Computed values

formula  space group  system  method  remark  result  lab value
AlB2N2P  Cm, monoclinic  -  r²SCAN+D3(BJ)  -  theoretical minimum direct energy gap 1.473 eV  -
ordered Hf0.5Ti0.5Si2  F222, orthorhombic  under 2.5 GPa  PET-OMat-S (machine-learned potential)  -  mean atomic volume 15 Å³ per atom  -
rock-salt ScP  Fm-3m, cubic  -  GGA-PBEsol  -  formation energy per atom -1.6 eV per atom  formation enthalpy -343 kJ/mol (298 K, Knudsen effusion at 1767-2209 K)
AlB5P6  Cm, monoclinic  +1.6% axial strain along [100] at fixed cross-section  GFN1-xTB (tight binding)  -  directionally averaged hole effective mass (harmonic mean) 0.221 m_0; strain energy per atom 2.786 meV/atom; uniaxial stress σ (positive in tension) 4.089 GPa  -
Cs2HgBiF6  Fm-3m  -  LAK  -  theoretical electronic band gap 0.0 eV  -
CaMgSeTe  R3m  -  PBE0@PBE  -  theoretical minimum direct energy gap 3.282 eV  -
Cs2CaH2Cl2  P4/mmm, tetragonal  -  DFT-LDA  doubtful: it includes the strain energy of another functional's geometry  formation energy per atom -1.4 eV per atom  -
CuAu-I ordered In0.5Ga0.5As  -  under 6 GPa  DFT-LDA  -  mean atomic volume 23 Å³ per atom  -